Simulation summary

NbWS$_{4}$ (P-6m2) / vdW-DF-cx / volume: 18.3 Å³/atom
CsGaRe$_{2}$O$_{6}$ (P4/mmm) / DFT-PBEsol / volume: 13.2 Å³/atom
Si$_{6}$GeSn$_{5}$ (P3m1) / DFT-PBEsol / volume: 26.8 Å³/atom
rock salt lanthanum mononitride (Fm-3m) / r2SCAN+D3(BJ) / volume: 18.4 Å³/atom [observed: volume = 18.30 Å³/atom (diffraction)]
fluorite TiO2 (Fm-3m) / revPBE / volume: 9.6 Å³/atom [observed: TiO2 (P42/mnm): volume = 10.41 Å³/atom (diffraction)]
calcium monotelluride (CaTe) (P6$_{3}$/mmc) / PET-OMat-S (machine-learned potential) / volume: 33.2 Å³/atom [observed: CaTe (Fm-3m): volume = 31.93 Å³/atom (diffraction)]
Ge$_{4}$OS$_{3}$ (Pm), uniaxial [010] strain of -1.6% / DFT (LDA) / volume: 18.0 Å³/atom
Os$_{3}$NiSb$_{3}$As$_{5}$ (Pm), biaxially strained by -2% in the (001) plane / DFT-PBE / volume: 18.5 Å³/atom
ordered Mg$_{0.25}$Zn$_{0.75}$S$_{0.5}$Se$_{0.5}$ (Cm) / PET-OMAD-S (machine-learned potential) / volume: 21.6 Å³/atom
ordered In$_{0.5}$Ga$_{0.5}$Se$_{0.5}$Te$_{0.5}$ (P-6m2), external pressure of 4 GPa / PBE+D3(BJ) / volume: 26.7 Å³/atom
yttrium orthoniobate (YNbO$_{4}$) (Cmmm), external pressure of 5 GPa / DFT-PBEsol / volume: 12.8 Å³/atom [observed: YNbO4 (C2/c) at ambient pressure: volume = 12.22 Å³/atom (diffraction)]
CdMnTi$_{2}$O$_{6}$ (R3), biaxially strained by +0.75% in the (0001) plane / DFT-PBE / volume: 11.6 Å³/atom
MnFe2Co (R-3m), +2% uniaxial strain along [11-20] / MEAM (force field) / volume: 11.8 Å³/atom
AlBNP (P-6m2), uniaxial [11-20] strain of +1% / CHGNet 0.3.0+D3(BJ) (machine-learned potential) / volume: 15.2 Å³/atom
BeHgZn2Te4 (C2) / PET-OMat-S+D3(BJ) (machine-learned potential) / volume: 28.0 Å³/atom
rorisite (CaFCl) / SevenNet-l3i5 (machine-learned potential) / volume: 17.8 Å³/atom [observed: volume = 17.23 Å³/atom (diffraction)]